Computed values

Formula & Space group & System & Method & Remark & Result & expt. \\
\hline
AlTaO4 & C2/m & (100) surface, 11.6 Å film & DFT-PBE & - & conduction band minimum below the vacuum level 3.60 eV & - \\
(100)-oriented TiNbGe$_{2}$Si$_{2}$ surface & C2, #5 & film thickness 6.4 Å & DFT-PBE & doubtful: the k-mesh, or the interpolation on it, may be too coarse & N(E) within ~0.2 eV of E$_{F}$ 0.562 states/eV per atom & - \\
cubic barium zirconate & - & - & DFT-PBE & - & unit cell dimension a 4.230 Å; theoretical density 6.067 g cm⁻³; average nearest-neighbor distance 2.290 Å; mean separation ⟨d⟩ between zirconium and its 6 closest neighbors 2.115 Å & a = 4.193 Å (cubic perovskite), density = 6.26 g/cm³ (cubic, theoretical density) \\
halite (sodium chloride) & - & (110) surface plane, film thickness 12.1 Å & PBE+D3(BJ) & doubtful: it includes the strain energy of another functional's geometry & surface energy per unit area 0.48 J m-2 & NaCl (Fm-3m): surface energy = 0.3 J/m² (in air, splitting) \\
(010)-oriented PtPdMg$_{2}$ surface & C2/m, #12 & film thickness 6.0 Å & DFT (r2SCAN) & doubtful: it includes the strain energy of another functional's geometry & surface energy per unit area 1.15 J m-2 & - \\
Nb2Cr2CN & P21/m & neutral H interstitial, 24-atom cell & DFT (r2SCAN) & - & N(E) within ~0.4 eV of E$_{F}$ 0.403 states/eV per atom & - \\
SnGe2S3 & P3m1 & (11-20) surface, 5.8 Å film & DFT-PBE & - & ionization potential (IP) 4.43 eV & - \\
(111)-oriented VZn$_{3}$ surface & Pm$\bar{3}$m, #221 & film thickness 4.3 Å & DFT-PBEsol & - & work function φ 4.39 eV & - \\
(100)-oriented ordered In$_{0.75}$Ga$_{0.25}$Te surface & I$\bar{4}$2m, #121 & film thickness 8.3 Å & DFT (r2SCAN) & - & average nearest-neighbor distance 2.849 Å; film thickness measured between the outermost atomic centers 7.254 Å; minimum interatomic distance 2.620 Å & - \\
(11$\bar{2}$0)-oriented Ga$_{3}$AlP$_{2}$As$_{2}$ surface & R3m, #160 & film thickness 7.9 Å & DFT (r2SCAN) & - & ionization potential (IP) 5.51 eV & - \\
(001)-oriented WMo$_{2}$ surface & I4/mmm, #139 & film thickness 4.7 Å & DFT-PBEsol & - & surface energy per unit area 3.79 J m-2 & - \\
(110)-oriented PdAu surface & P4/nmm, #129 & film thickness 8.1 Å & DFT-PBEsol & doubtful: it includes the strain energy of another functional's geometry & surface energy per unit area 1.61 J m-2 & - \\
niobium diselenide & P6$_{3}$/mmc, #194 & 2D sheet, 3L & DFT (LDA) & - & work function φ 5.85 eV & NbSe2 (P63/mmc): work function = 5.9 eV \\
MoHf$_{2}$C$_{3}$ & P6$_{3}$mc, #186 & point defect N$_{\mathrm{C}}$ (next to 1 Hf and 3 Mo), 16.7% N substitution & DFT-PBEsol & doubtful: the average over energy may be far from the value at the Fermi level itself, and can even change the other way & N(E) within ~0.4 eV of E$_{F}$ 0.640 states/eV per atom & - \\
(010)-oriented CuSn$_{4}$ surface & Ccce, #68 & film thickness 6.0 Å & DFT-PBE & - & work function φ 3.77 eV & - \\
ordered Na$_{1.5}$Li$_{1.5}$Bi & P$\bar{6}$m2, #187 & - & DFT-PBE & - & mean atomic volume 26.8 Å³/atom & - \\
ZB gallium arsenide & - & - & PBE+D3(BJ) & - & computed VBM–CBM gap 0.42 eV & band gap = 1.42 eV (300 K, bulk) \\
antifluorite Na2Se & Fm-3m & (110) surface, 19.3 Å film & DFT (LDA) & doubtful: the cell isn't fully relaxed & conduction band minimum below the vacuum level 2.92 eV & - \\
Hg2SO4 & P2/c & neutral Hg vacancy, 28-atom cell & r2SCAN+D3(BJ) & - & largest host-atom relaxation distance 0.594 Å & - \\
Si3C2Ge & I-4m2 & (100) surface, 8.2 Å film & DFT-PBE & - & surface energy per unit area 1.13 J m-2 & - \\
Sr$_{2}$FeH$_{6}$ & Fm$\bar{3}$m, #225 & - & DFT-PBE & - & unit cell dimension a 7.442 Å; theoretical density 3.821 g cm⁻³; average nearest-neighbor distance 1.845 Å; minimum interatomic distance 1.617 Å & - \\
MgCd$_{3}$Zn$_{4}$O$_{8}$ & P3m1, #156 & - & MACE-MPA-0 (machine-learned potential) & - & Debye temperature derived from elastic moduli 318.7 K & - \\
BaSrCoMnO5 & Pmmm & - & LDA+U & - & magnetization M 0.67 μB per atom & - \\
zirconium triselenide & P2$_{1}$/m, #11 & 2D sheet, 2L & DFT (LDA) & - & ionization potential (IP) 5.49 eV & - \\
3C-aluminum nitride & - & - & PBE0@PBE & - & computed VBM–CBM gap 5.20 eV & band gap = 5.4 eV (zincblende, indirect) \\
SrInAl$_{2}$As & P3m1, #156 & - & LAK & - & N(E) within ~0.4 eV of E$_{F}$ 0.333 states/eV per atom & - \\
ZrTaCN & P3m1, #156 & point defect C$_{\mathrm{N}}^{0}$, 36-atom supercell & DFT-PBE & - & N(E) within ~0.4 eV of E$_{F}$ 0.229 states/eV per atom & - \\
TaSi$_{3}$C$_{4}$ & P3m1, #156 & point defect V$_{\mathrm{Si}}^{0}$ (site 2 of 3), 32-atom cell, chemical potentials of the pure elements & DFT-PBEsol & - & ΔE$_{f}$ 5.32 eV & - \\
ordered In$_{0.8}$Al$_{0.2}$P & I$\bar{4}$, #82 & point defect Ge$_{\mathrm{P}}$ (next to 4 In), site fraction 1/15 & DFT-PBEsol & - & unit cell dimension a 9.199 Å; unit-cell edge length c 5.781 Å; mean dopant–neighbour distance over the 4 closest atoms 2.576 Å; relative change in mean atomic volume 0.822 % & - \\
(001)-oriented rutile chromium dioxide surface & P4$_{2}$/mnm, #136 & film thickness 5.8 Å & DFT-PBEsol & - & computed VBM–CBM gap 0.54 eV & - \\
CuInAl & F-43m & (110) surface, 4.3 Å film & PET-OMAD-S (machine-learned potential) & - & surface energy per unit area 0.99 J m-2 & - \\
NaTh$_{3}$ & Pm$\bar{3}$m, #221 & - & PET-MAD-S 1.6 (machine-learned potential) & - & mixing enthalpy (reference states: Th and Na, both in space group Fm$\bar{3}$m) 265.9 meV per atom & - \\